We ran PBEsol+DMFT on FeLaSi3 (I4mm, no. 107) (-3% strain applied along the [110] axis) and found that its long-time d-shell moment in the paramagnet (maximum over sites) is 0.160 μB, its highest instantaneous on-site magnetic moment of the d electrons is 1.646 μB and its quasiparticle mass enhancement is 1.196. We ran DFT-PBEsol on Sr2Ti2P2OF2 (I4/mmm) and found that its C33 is 103.5 GPa, its C44 is 44.70 GPa, its Poisson's ratio from the Hill-averaged bulk and shear moduli is 0.264, its longitudinal wave speed c_L in a polycrystal is 5.962 km/s, its polycrystalline shear wave velocity is 3.377 km/s and its Debye temperature from elastic constants is 438.6 K. Experimentally, WMnSr2O6 (P21/c) has a volume of 12.92 Å³/atom (diffraction). We ran r²SCAN+rVV10 on WMnSr2O6 (P2_1/c, no. 14) (remark: not the ground state) and found that its volume per atom is 12.7 Å3/atom. When Lu4P3Bi (Pm-3m, no. 221) is calculated with vdW-DF2, the modulus of rigidity (Hill average) is 52.20 GPa, the VRH Young's modulus is 126.1 GPa, the C11 is 162.5 GPa, the C12 is 26.60 GPa, the C44 is 43.72 GPa and the Poisson's ratio from the Hill-averaged bulk and shear moduli is 0.208. When SnCr6Si (P3, no. 143) is calculated with HSEsol, the electronic density of states near the Fermi level (within about 0.4 eV) is 0.555 states/eV per atom. When CoPtNi3Al5 (P4mm) (P4mm order with 18% unlike pairs) is calculated with DFT-r2SCAN, the theoretical band-gap energy is 0.00 eV. Experimentally, unstrained MoGe2 (phase not stated) has a band gap of 0 eV (metallic, no gap). When beta-MoGe2 (+1.6% [110] uniaxial strain, lateral dimensions fixed) is calculated with DFT-r2SCAN, the theoretical band-gap energy is 0.00 eV. We ran DFT-r2SCAN on LaY5As6 (C2/m) and found that its electronic density of states near the Fermi level (within about 0.4 eV) is 0.085 states/eV per atom. When Al2Ni2PtIrTi2 (P-4m2, no. 115) is calculated with PET-OMat-S (machine-learned potential) (remark: without LO-TO splitting), the highest optical phonon frequency at Γ is 352 cm-1. We ran DFT-r2SCAN on WMoB4 (R-3m, no. 166) (ordered R-3m structure with 14% unlike-atom pairs) and found that its electronic density of states near the Fermi level (within about 0.4 eV) is 0.275 states/eV per atom. We ran DFT-r2SCAN on Sn2BaTe3 (P-3m1, no. 164) (ordered P3m1 structure with 17% unlike-atom pairs) and found that its E_form is -0.84 eV per atom. We ran DFT-PBEsol on AgIr5 (P4/mmm, no. 123) and found that its bulk modulus K is 303 GPa. When Sc3SbTe2 (C2/c, no. 15) is calculated with DFT-r2SCAN, the volume per atom is 25.6 Å3/atom. We ran DFT-PBEsol on AgYSe2 (C2/m, no. 12) (-1.5% (100) biaxial strain) and found that its volume per atom is 24.3 Å3/atom. When Be2Pb3S5 (C2/m, no. 12) is calculated with DFT-PBEsol (remark: doubtful), the harmonic mean of the directional hole effective masses is 0.385 m0. When Ti3HfSe8 (C2/m, no. 12) (at 0.5 GPa) is calculated with GFN1-xTB (tight binding) (remark: doubtful: it relaxed to a cell whose proportions differ from the given one's by over 8%), the electronic density of states near the Fermi level (within about 0.4 eV) is 1.645 states/eV per atom.